Simulation summary

Calculations on K2PtP2 [Cmcm] with DFT-r2SCAN yield a theoretical Eg (direct) of 0.85 eV. With r2SCAN+D4, we obtain for AsF3 [P63] a ΔHf of -2.3 eV per atom. Calculations on TlHgInTe4 [I-4] with DFT-HSE06 yield a theoretical Eg (direct) of 0.73 eV. With DD-r2SCANH, we obtain for clinopyroxene CaMgSi2O6 an offset of the lowest direct gap above the band gap computed with DD-r²SCANH of 0.00 eV. With DFT-HSE06, we obtain for La3MgBi5 [P6_3/mcm] a theoretical electronic band gap of 0.0 eV. With DFT-HSE06, we obtain for NiO [P6_3/mmc] a magnetic moment of 0.0 μB per atom. Calculations on TaNbC2 [I41/amd] with DFT-r2SCAN yield a ΔHf of -0.7 eV per atom. Calculations on Ca3Mn2Fe3O12 [P1] with DFT-r2SCAN yield a ΔHf of -2.2 eV per atom. Calculations on GaRuCl7 [P-1] with r2SCAN+rVV10 yield a density of 3.21 g cm⁻³, a decomposition energy (negative if stable) of 21 meV per atom and a cohesive energy (E_coh) of 3.13 eV per atom. With DFT-r2SCAN, we obtain for Sr2LuSi6 [I41/amd] a magnetic moment of 0.0 μB per atom. With PET-OMat, by heating in classical dynamics, we obtain for Rb3GdF6 [I4/m] (temperature: 1200) a Ts (first symmetry-changing transition of the MD-averaged structure, universal ML potential) of 338 K. With r2SCAN+rVV10, we obtain for BaYCuTe3 [Cmcm] a volume per atom of 31 Å3/atom. In the lab, it shows a volume of 30.44 Å³/atom (diffraction). Calculations on Li2MnBr4 [Cmmm] with r2SCAN+U yield a density of 3.85 g cm⁻³ and a decomposition energy (negative if stable) of 3 meV per atom. Calculations on CeRh3B2 [P6/mmm] with DFT-r2SCAN yield a volume per atom of 13 Å3/atom. Experimentally, CeRh3B2 (P6/mmm) has a volume of 13.34 Å³/atom (diffraction). Calculations on Th2SiTe2 [R-3m] with DFT-HSE06 yield a theoretical Eg (direct) of 0.41 eV. Calculations on ScCoC2 [Amm2] with DFT-r2SCAN yield a density of 5.10 g cm⁻³, a decomposition energy (negative if stable) of 2 meV per atom, a cohesive energy (E_coh) of 6.35 eV per atom and a DOS at EF of 0.36 per eV per atom. With DFT-r2SCAN, we obtain for Ca7As3 [P6_3mc] a ΔHf of -1.0 eV per atom. Calculations on zinc blende CuCl [F-43m] with DFT-HSE06 yield a theoretical electronic band gap of 2.4 eV. Experimentally, it has a band gap of 3.39 eV (2 K). With DFT-r2SCAN, we obtain for KCuAsO4 [I-4] a maximum atomic magnetic moment μ_max of 0.68 μ_B, a spontaneous magnetization of 0.11 T and a magnetic energy difference ΔE = E_other − EFM (lowest-energy other order) of 3 meV per magnetic atom. With DFT-r2SCAN, we obtain for La2Cr2O3Se2 [I4/mmm] a maximum atomic magnetic moment μ_max of 2.95 μ_B, a spontaneous magnetization of 0.00 T and a magnetic energy difference ΔE = E_other − EFM (lowest-energy other order) of -196 meV per magnetic atom. With DFT-r2SCAN, we obtain for Pd2AlSi [P2_1] a magnetic moment of 0.0 μB per atom. With DFT-r2SCAN, we obtain for Co2ReSn [Fm-3m] a density of 12.48 g cm⁻³, a decomposition energy (negative if stable) of 285 meV per atom, a cohesive energy (E_coh) of 4.78 eV per atom and a DOS at EF of 0.28 per eV per atom. Calculations on Ba2SrMoO6 [R-3] with DFT-r2SCAN yield a magnetic moment of 0.0 μB per atom. With DFT-r2SCAN, we obtain for ScMoOs2B2 [P-62m] a volume per atom of 12 Å3/atom. With AFQMC on cohesion (against r2SCAN), we obtain for CdSb2O6 [P-31m] an AFQMC correction to the cohesive energy of -0.03 eV per atom. With r2SCAN+rVV10, we obtain for MnBeAs [P4/nmm] a maximum atomic magnetic moment μ_max of 3.90 μ_B, a spontaneous magnetization of 1.15 T, an abs(P(EF)) of 53 % and a magnetic energy difference ΔE = E_other − EFM (lowest-energy other order) of 26 meV per magnetic atom. Calculations on CsEuBr3 [Pnma] with r2SCAN+rVV10 yield a ΔHf of -2.2 eV per atom. Calculations on YMnFe2Co2 [Imm2] with DFT-r2SCAN yield a maximum atomic magnetic moment μ_max of 3.86 μ_B, a spontaneous magnetization of 1.57 T, an abs(P(EF)) of 40 % and a magnetic energy difference ΔE = E_other − EFM (lowest-energy other order) of 166 meV per magnetic atom. Calculations on LiFeAs [I-4m2] with DFT-r2SCAN yield a magnetic moment of 0.0 μB per atom. Calculations on ReCl2 [R-3m] with DFT-r2SCAN yield a density of 8.00 g cm⁻³, a decomposition energy (negative if stable) of 1277 meV per atom, a cohesive energy (E_coh) of 2.89 eV per atom and a DOS at EF of 0.44 per eV per atom. With DFT-r2SCAN, we obtain for Li6MnFe8O16 [P1] a ΔHf of -1.9 eV per atom. With the learned potential PET-MAD, at its own relaxed structure and not DFT's, we obtain for K2Mo3Se7 [P321] a V (MLIP-relaxed) of 27.40 Å3/atom, a ΔEf (MLIP-only relaxation) of -0.855 eV per atom and a ΔE_hull from MLFF-only structural relaxation of 40 meV per atom.